Calculated properties

Calculations on ordered CdS0.2Te0.8 in I-4m2 with SCAN (remark: doubtful: it includes the strain energy of another functional's geometry) yield a formation energy per atom of -0.5 eV atom⁻¹.
With optB88-vdW, we obtain for MoO2 in Fm-3m a calculated band gap of 0.3 eV.
With DFT (PBEsol), we obtain for BaTiAs2O8 in C2/m a formation energy per atom of -2.1 eV atom⁻¹.
Calculations on Li3Zn in Pm-3m (at the lattice parameters of ZnAg3) with hybrid DFT (HSE06) yield a min. optical phonon freq. at Γ (imag. as negative) of 178.2 cm^-1.
With DFT (PBEsol), we obtain for CsBrF2 in C2/m a ρ_calc of 3.381 g/cc, an avg. NN distance rNN of 2.229 Å and a mean interatomic distance between cesium and its 6 nearest neighbouring atoms of 2.996 Å.
Calculations on AlWTi2 in P4/mmm with DFT (LDA) (remark: without LO-TO splitting) yield an ω_max(Γ) of 320 cm^-1.
Calculations on In5P2As3 in I-4m2 with DFT (PBEsol) yield a min. optical phonon freq. at Γ (imag. as negative) of 43.20 cm^-1.
With DFT (r2SCAN), we obtain for ZnLi2GeS4 in I-42m (remark: without LO-TO splitting) an ω_max(Γ) of 401 cm^-1.
Calculations on Al3Ga2InSe3S3 in P31m with MS2 (remark: doubtful: it includes the strain energy of another functional's geometry) yield a formation energy per atom of -0.8 eV atom⁻¹.
Calculations on NaLiAg2HfS4 in P-42m with DFT (r2SCAN) yield a ρ_calc of 4.107 g/cc, an avg. NN distance rNN of 2.502 Å, a cell parameter a of 6.047 Å, a c-axis length of 6.109 Å, a mean interatomic distance between silver and its 4 nearest neighbouring atoms of 2.596 Å and a mean interatomic distance between lithium and its 4 nearest neighbouring atoms of 2.486 Å.
With mBEEF, we obtain for PbSi5C2 in Amm2 a V/N of 16 Å3/atom.
Calculations on 8H-ZnS (at a pressure of 3 GPa) with DFT (PBEsol) yield a V/N of 19 Å3/atom. In experiments on ZnS (8-layer polytype, P63mc) at ambient pressure, the volume is 19.71 Å³/atom (diffraction).
Calculations on GeC in R-3m ((0001) biaxial strain, ε = -1%) with DFT (PBEsol) (remark: without LO-TO splitting) yield an ω_max(Γ) of 961 cm^-1.
With LAK, we obtain for Al5InP6 in P3m1 an electron effective mass of 0.38 m0.
With SOGGA11, we obtain for Al2BaSiSe6 in P1 an electron effective mass of 0.46 m0.
With DFT (r2SCAN), we obtain for Ni2As in Fm-3m a min. optical phonon freq. at Γ (imag. as negative) of 198.5 cm^-1.
With DFT (PBEsol), we obtain for Mg3Au2Ag3 in P-62m a calculated band gap of 0.0 eV.
Calculations on Mg4Ba3O7 in Immm with optB88-vdW yield a density of states N(E) averaged over approximately EF ± 0.4 eV of 0.090 states/eV per atom.
With DFT (PBEsol), we obtain for VBiSrBaO6 in R3 (at the lattice parameters of BaSrBiSbO6) (remark: without LO-TO splitting) an ω_max(Γ) of 738 cm^-1.
With DFT (PBEsol), we obtain for Ba2AlGa3Te8 in P-42m a bulk modulus B0 of 25 GPa.
With r²SCAN+D3(BJ)-ATM, we obtain for K3AgC4N4 in R3c a calculated minimum direct energy gap of 4.821 eV.
With DFT (r2SCAN), we obtain for TaWRu4Rh2 in P4/mmm a ρ_calc of 14.18 g/cc, an avg. NN distance rNN of 2.684 Å, a cell parameter a of 5.443 Å, a c-axis length of 3.854 Å and a ⟨d⟩ from the W site to its 12 NNs of 2.701 Å.
With DFT (r2SCAN), we obtain for Sn2PtFeNb2 in I-42d ((100) biaxial strain, ε = -1.5%) a min. optical phonon freq. at Γ (imag. as negative) of 99.69 cm^-1.
Calculations on Cu3VSe3Te in R3m with OFR2 yield a V/N of 22 Å3/atom.